- FeAu₉Cu₂ (P4/mmm): PBEsol mass per unit volume 17.16 g cm⁻³, average nearest-neighbor distance ⟨d_NN⟩ 2.809 Å, length of lattice vector a 3.985 Å, lattice constant c 11.92 Å, ⟨d_NN⟩ (Au site, 12-fold coordination) 2.815 Å
- MnBeSe₂ (I-42d): r2SCAN (remark: not the ground state) formation energy per atom -0.89 eV/atom
- Mg₂ScAs₂ (P-3m1), -2% biaxial strain in the (10-10) plane: HSE06+D3(BJ) electronic density of states near the Fermi level (within about 0.2 eV) 0.349 states/eV per atom, E_strained − E_unstrained 5.533 meV/atom, mean in-plane stress σ_∥ (positive = tensile) -2.379 GPa
- Os₄Pd₅ (I4/mmm): PET-OMat-S (machine-learned potential) bulk modulus 230 GPa
- monoclinic FeNbO4 (P2/c), -2% biaxial strain in the (001) plane: r2SCAN longest center-to-vertex distance in the Nb coordination polyhedron 2.132 Å, relative change in the (001) interplanar spacing 1.780 %
- CsTcF₆ (R-3m), +3% biaxial strain in the (0001) plane, other dimensions held: PBEsol (remark: doubtful: the average over energy may be far from the value at the Fermi level itself, and can even change the other way) electronic density of states near the Fermi level (within about 0.2 eV) 1.982 states/eV per atom
- CoPd (Pmma), +3% biaxial strain in the (001) plane: vdW-DF total magnetic moment per atom 1.11 μB/atom; vs experimental value: unstrained CoPd (Fm-3m): saturation moment per atom 1.16 μB (extrapolated to 0 K and infinite field, magnetic induction)
- H₆InGaN₂F₆ (Cm), +2% biaxial strain in the (001) plane: mBJ calculated minimum vertical band gap 7.838 eV
- Sn₂Ta₂O₇ (C2/m): PET-OMat-S (machine-learned potential) atomic volume 14.3 Å^3/atom; vs experimental value: Sn2Ta2O7 (Fd-3m): volume 13.08 Å³/atom (diffraction)
- Cu₃Ag (Pmmn): BEEF-vdW electronic density of states near the Fermi level (within about 0.2 eV) 0.327 states/eV per atom
- MnS6F2 (C2/m), spins alternating (110) planes: r2SCAN+rVV10 calculated bandgap energy 1.65 eV
- CaTiIrAl (P4₂22): PET-OMAD-S (machine-learned potential) bulk modulus 113 GPa
- Na₃CrH₆ (C2/m), -1% biaxial strain in the (001) plane: HSE06 length of lattice vector a 9.249 Å, b lattice parameter 5.356 Å, lattice constant c 5.429 Å, mass per unit volume 1.891 g cm⁻³, average nearest-neighbor distance ⟨d_NN⟩ 1.885 Å, minimum first-shell coordination distance d_min of Na 2.180 Å
- Ca₂CoPO₆ (Fm-3m): MACE-MPA-0 (machine-learned potential) (remark: without LO-TO splitting) maximum zone-center phonon frequency (no LO-TO splitting) 759 cm⁻¹
- RuCu₂Al₃ (P-3m1): PET-OMat-S (machine-learned potential) formation energy per atom -0.39 eV/atom
- Hf₄CN₂ (P1): PBEsol atomic volume 13.3 Å^3/atom